Computed values

Within HSE06 hybrid DFT, orthorhombic Cd$_{2}$SiO$_{4}$ (cadmium orthosilicate) (space group No. 55) is found to have a calculated energy gap of 2.48 eV.
Ta3SbO10 (space group P4mm) was studied in MACE-MPA-0 (machine-learned potential), where its atomic volume equals 19.0 Å3/atom.
Within DFT (PBEsol), cubic CaB$_{6}$ (calcium hexaboride) (space group No. 221) is found to have a polycrystalline longitudinal elastic wave velocity v$_{l}$ of 10.36 km/s, a transverse sound velocity v$_{t}$ of the polycrystalline aggregate of 5.832 km/s and a Debye temperature from elastic constants of 894.8 K. Experimentally, it has a Debye temperature of 1085 K.
M'-YTaO4 (space group P2/c) was studied in DFT (PBE), where its directional harmonic mean hole mass ⟨1/m$_{h}$*⟩⁻¹ equals 2.079 m_0.
Within DFT (PBE), monoclinic CdHg$_{2}$Te$_{3}$ (space group No. 5) (+1.5% strain applied along the [100] axis) is found to have a longest center-to-vertex distance in the Te coordination polyhedron of 2.964 Å and a mean transverse strain ε$_{trans}$ of -0.702 %.
orthorhombic Sn$_{2}$BiTaO$_{6}$ (space group No. 25) was studied in HSE06@PBE, where its calculated direct band gap equals 2.626 eV.
monoclinic Ni$_{5}$S$_{8}$ (space group No. 12) ((001) in-plane biaxial strain of +1%) was studied in MACE-MPA-0 (machine-learned potential), where its atomic volume equals 16.0 Å3/atom.
monoclinic Hf$_{2}$Ti$_{5}$IrSi$_{8}$ (space group No. 6) was studied in r²SCAN+SOC, where its density of electronic states g(E) within roughly 0.4 eV on either side of the Fermi level equals 0.450 states/eV per atom.
monoclinic VSnTe$_{4}$ (space group No. 10) was studied in r²SCAN+rVV10, where its net magnetization equals 0.22 μB/atom.
orthorhombic SrCl$_{2}$ (strontium chloride) (space group No. 58) was studied in r2SCAN meta-GGA (remark: doubtful: two programs disagree under PBEsol), where its atomic volume equals 32.9 Å3/atom. When SrCl2 (Fm-3m) is measured, the volume is 28.23 Å³/atom (diffraction).
orthorhombic TaWMo$_{2}$Se$_{8}$ (space group No. 25) ((010) in-plane biaxial strain of -2.4%) was studied in PBE+D3(BJ), where its longest center-to-vertex distance in the W coordination polyhedron equals 2.527 Å and its strain along the (010) plane normal equals 1.009 %.
rhombohedral PbSi$_{5}$N$_{8}$ (space group No. 166) was studied in r2SCAN meta-GGA, where its atomic volume equals 9.4 Å3/atom.